First-principles data

FeTeSe in Pmn21 by WC -> formation energy per atom -0.35 eV atom⁻¹
ZrTi3Si4 in Pmc21, #26, ordered, space group Pmc21, 30% unlike pairs by SevenNet-l3i5 (machine-learned potential) -> formation energy per atom -0.80 eV atom⁻¹
GdCo2 in F-43m, #216 by PBEsol -> formation energy per atom -0.18 eV atom⁻¹
TiHfSiGe in Pmmm, #47 by rev-vdW-DF2 (remark: doubtful: it includes the strain energy of another functional's geometry) -> formation energy per atom -0.47 eV atom⁻¹
GeBi2Ga2Te7 in P-3m1 by PBE (remark: doubtful: it includes the strain energy of another functional's geometry) -> formation energy per atom -0.17 eV atom⁻¹
titanium tetrachloride in C2/c, #15 by optB88-vdW -> formation energy per atom -1.87 eV atom⁻¹
Cu2GaAlTe4 in I-4, #82 by PBE+rVV10L (remark: doubtful: it includes the strain energy of another functional's geometry) -> formation energy per atom -0.27 eV atom⁻¹
Hg2SeTe in P2, #3 by PBEsol -> formation energy per atom -0.13 eV atom⁻¹
B2 TiAl in Pm-3m by SCAN (remark: doubtful: it includes the strain energy of another functional's geometry) -> formation energy per atom -0.31 eV atom⁻¹; vs measured: TiAl (δ): formation enthalpy -0.383 eV/atom
Ta2WMoS8 in Pmm2 by PBE+D3(BJ) -> formation energy per atom -1.06 eV atom⁻¹
NiGe in F-43m by PET-OMat-S (machine-learned potential) -> formation energy per atom 0.27 eV atom⁻¹
Mg3Zn3In4N8 in C2, #5 by PET-OMat-S (machine-learned potential) -> formation energy per atom -0.04 eV atom⁻¹
Sr2ZrTiO6 in P4mm by PBEsol -> formation energy per atom -3.32 eV atom⁻¹
Fe2Co3Ni3 in P-4m2 by MS2 (remark: doubtful: it includes the strain energy of another functional's geometry) -> formation energy per atom -0.10 eV atom⁻¹
CdMgSSe in P3m1, #156 by MACE-MPA-0 (machine-learned potential) -> formation energy per atom -0.98 eV atom⁻¹
Cs2LiInBr6 in P4/mmm by MACE-MPA-0 (machine-learned potential) -> formation energy per atom -1.50 eV atom⁻¹
ruthenium dioxide in Pa-3, #205 by revPBE (remark: doubtful: it includes the strain energy of another functional's geometry) -> formation energy per atom -0.73 eV atom⁻¹; vs measured: RuO2 (P42/mnm): formation enthalpy -72.8 kcal/mol, or -1.05 eV/atom (298 K)
Ta2Si4C5Ge in P3m1 by PBEsol (remark: doubtful: it includes the strain energy of another functional's geometry) -> formation energy per atom 0.02 eV atom⁻¹
half-Heusler VNiAs in F-43m, #216 by PBE -> formation energy per atom -0.19 eV atom⁻¹
L1₂-ordered Pt3Ag by PBEsol -> formation energy per atom 0.03 eV atom⁻¹
LaNi9Si4 in I4/mcm, #140 by PBE -> formation energy per atom -0.59 eV atom⁻¹
SbBN2 in P-3m1, #164 by LDA -> formation energy per atom 0.15 eV atom⁻¹
CrFeP2 in P-3m1, #164 by MACE-MPA-0 (machine-learned potential) -> formation energy per atom -0.44 eV atom⁻¹
Cd5Pb3Te8 in Cm, #8 by PBEsol+D3(BJ) (remark: doubtful: it includes the strain energy of another functional's geometry) -> formation energy per atom -0.15 eV atom⁻¹
palladium disulfide in P63/mmc, #194 by optB88-vdW (remark: doubtful: it includes the strain energy of another functional's geometry) -> formation energy per atom -0.04 eV atom⁻¹; vs measured: PdS2 (Pbca): formation enthalpy -0.28 eV/atom (298 K, thermochemical tables)
AlBSb2 in Pmma, #51 by revTPSS (remark: doubtful: it includes the strain energy of another functional's geometry) -> formation energy per atom 0.74 eV atom⁻¹
In4P2AsSb in Pmm2, #25 by PBEsol (remark: doubtful: it includes the strain energy of another functional's geometry) -> formation energy per atom -0.14 eV atom⁻¹
CdSiN2 in R3m, #160 by PET-OMat-S (machine-learned potential) -> formation energy per atom -0.13 eV atom⁻¹
Zr2SSe3 in P3m1, #156 by r2SCAN (remark: doubtful: it includes the strain energy of another functional's geometry) -> formation energy per atom -1.44 eV atom⁻¹
AlB5N6 in P-6m2, #187 by RPBE+D3 (remark: doubtful: it includes the strain energy of another functional's geometry) -> formation energy per atom -0.62 eV atom⁻¹
silicon carbide in P63/mmc, #194 by WC -> formation energy per atom 0.48 eV atom⁻¹; vs measured: SiC (cubic, beta, F-43m): formation enthalpy -65.3 kJ/mol (298.15 K)
MnNbP2 in P-3m1, #164 by PBE -> formation energy per atom -0.75 eV atom⁻¹